DFT results

With DFT-PBE, we obtain for TiVP4O14 (P1) (-2% (001) biaxial strain) an atomic volume of 13.1 A^3/atom.

With MACE-MPA-0 (machine-learned potential), we obtain for Sr2HfZrO6 (C2/m) a Hill shear modulus of 83.60 GPa, a Hill-averaged Young's modulus of 212.4 GPa, an isotropic Poisson ratio (VRH) of 0.271, a v_L (polycrystal) of 6.477 km/s, an isotropic aggregate V_S of 3.633 km/s and a θ_D from elastic constants of 497.3 K.

With optB86b-vdW, we obtain for A15 Ta3Au an atomic volume of 17.7 A^3/atom. In the lab, it shows a volume of 17.78 Å³/atom (diffraction).

With PET-OMat-S (machine-learned potential), we obtain for Al2NP (P3m1) (remark: without LO-TO splitting) a highest Γ-point phonon frequency of 626 cm⁻¹.